1. GaIn2P2As in P-3m1: PET-MAD-S 1.6 (machine-learned potential) K0 76 GPa
2. GaBN2 in P-4m2: HSE06@PBE calculated direct band gap 4.939 eV
3. CrCuO2 in C2/m: PBE+U highest spin magnetic moment among all atomic sites 2.409 μB; vs observed: CrCuO2 (R-3m): ordered moment = 2.8 μB (for Cr, give or take 0.2, the largest moment of an elliptical helix, at 5 K, by neutron diffraction, on a single crystal)
4. Sn2NiCu4Ag in Amm2: PBE D(E) averaged from about 0.2 eV below to about 0.2 eV above EF 0.382 states/eV per atom
5. NiTa4Si in P4/mcc: PBE unit-cell edge length a 6.240 angstrom, c lattice constant 4.932 angstrom
6. MoWS2Se2, 2D slab, +0.75% biaxial strain in its plane: SevenNet-l3i5+D3(BJ) (machine-learned potential) E(ε) − E(0) 1.464 meV/atom, avg. in-plane σ2D (tension > 0) 1.034 N/m
7. SnGeSe4, 2D slab: HSE06@PBE E_vac − E_CBM 5.49 eV
8. Rb4Br3Cl in Im-3m: GW (G0W0 from PBE) calculated direct band gap 6.804 eV
9. Bi3SbSe6, 2D slab, -1% uniaxial strain in its plane, at right angles to a shortest lattice vector: PBE0@PBE calculated band-gap energy 1.89 eV
10. SnZrTe4 in P2/m: PBE+D3(BJ) calculated density 6.537 g cm⁻³, avg. NN distance rNN 2.904 angstrom, unit-cell edge length a 6.349 angstrom, lattice constant b 3.919 angstrom, c lattice constant 7.353 angstrom, β angle of the conventional unit cell 90.64 deg
11. AlGa2ScN4 in Pm: PBE average Sc-site bond length (4 nearest neighbors) 2.076 angstrom
12. BIn2N3 in P3m1: PBE electron effective mass 0.08 m_e
13. PdSe in P6_3/mmc: optB86b-vdW (remark: doubtful: it includes the strain energy of another functional's geometry) ΔEf -0.26 eV/atom
14. ZnPbTe2 in P3m1: r2SCAN+rVV10 harmonic mean of the directional hole effective masses 0.376 m_e
15. LiYTe2 in R3m: PBE ΔEf -1.05 eV/atom
16. NiBiO2S in P4mm: PBE net spin moment 0.10 μB per atom
17. 2H-AgInO2 in P63/mmc, -1% biaxial strain in the (0001) plane: PBE (remark: doubtful: the gap is so narrow that the bands may be inverted) harmonic mean of the directional hole effective masses 1.748 m_e
18. PdAg2P2O7 in C2/c, -2% biaxial strain in the (010) plane: PBE unit-cell edge length a 16.16 angstrom, lattice constant b 5.892 angstrom, c lattice constant 8.451 angstrom, calculated density 4.772 g cm⁻³, avg. NN distance rNN 1.711 angstrom, shortest O nearest-neighbour distance 1.510 angstrom; vs observed: PdAg2P2O7 (C2/c): a = 15.739, b = 5.718, c = 8.187 Å (single crystal, 293 K, single-crystal X-ray diffraction, on the paper's own axes)
19. CdSe, sheet: HSE06 E_vac − E_CBM 4.41 eV
20. rock salt InP: PBEsol D(E) averaged from about 0.2 eV below to about 0.2 eV above EF 0.519 states/eV per atom, Fermi velocity averaged over the Fermi surface 7.573 10⁵ m/s, VRH shear modulus G 40.69 GPa, isotropic Young's modulus in the Voigt–Reuss–Hill (VRH) scheme 105.5 GPa, ΔE relative to the WZ phase 176.4 meV/atom, polycrystalline Poisson's ratio ν (Hill average) 0.297; vs observed: InP (F-43m): shear modulus = 33 GPa, Young's modulus = 95 GPa (polycrystal); InP (zincblende, F-43m): Poisson's ratio = 0.369 (300 K, stress and strain within {111} plane; derived from measured elastic constants, ultrasonic wave velocity)
21. InCuTe2 in R3m, -0.8% biaxial strain in the (0001) plane: PET-OMAD-S (machine-learned potential) volume per atom 29.2 Å³ per atom; vs observed: unstrained InCuTe2 (I-42d): volume = 29.33 Å³/atom (diffraction)
22. NaK2Cl3 in P-3m1, +1.5% biaxial strain in the (0001) plane: MACE-MPA-0 (machine-learned potential) E(ε) − E(0) 1.126 meV/atom, average in-plane stress (tensile positive) 0.407 GPa
23. fcc Ni: r2SCAN D(E) averaged from about 0.2 eV below to about 0.2 eV above EF 1.276 states/eV per atom, Fermi velocity averaged over the Fermi surface 3.451 10⁵ m/s, spin polarization ratio near the Fermi energy -77.49 %, highest spin magnetic moment among all atomic sites 0.716 μB; vs observed: ordered moment = 0.6 μB (for Ni, reduced to saturation at 0 K)
24. GeSe2 in P3_221: PBE+D3(BJ) harmonic mean of the directional hole effective masses 0.633 m_e
25. WZrN2 in P4/mmm: MACE-MPA-0 (machine-learned potential) ΔEf -0.84 eV/atom
26. HfN in P6_3/mmc: PET-MAD-S 1.6 (machine-learned potential) (remark: without LO-TO splitting) ω_max(Γ) 632 cm⁻¹
27. theta-Al2O3, at 7.5 GPa: optB88-vdW electron effective mass 0.40 m_e
28. MgGeN2 in R3m, -0.8% biaxial strain in the (0001) plane: PBEsol (remark: without LO-TO splitting) ω_max(Γ) 829 cm⁻¹
29. ScAgCs2Cl6 in Fm-3m: optB88-vdW wavenumber of the lowest-lying optical phonon at the Brillouin zone centre (negative if imaginary) 43.43 cm⁻¹
30. TiFe2SrO6 in R32: PBEsol (remark: not the ground state) calculated density 5.484 g cm⁻³, avg. NN distance rNN 1.914 angstrom, unit-cell edge length a 5.256 angstrom, c lattice constant 13.03 angstrom, average Fe-site bond length (6 nearest neighbors) 1.949 angstrom
31. GeSiSb2O in Cc: PBEsol volume per atom 23.7 Å³ per atom
32. Al2Ga3As4P in R3m: GFN1-xTB (tight binding) wavenumber of the lowest-lying optical phonon at the Brillouin zone centre (negative if imaginary) 38.58 cm⁻¹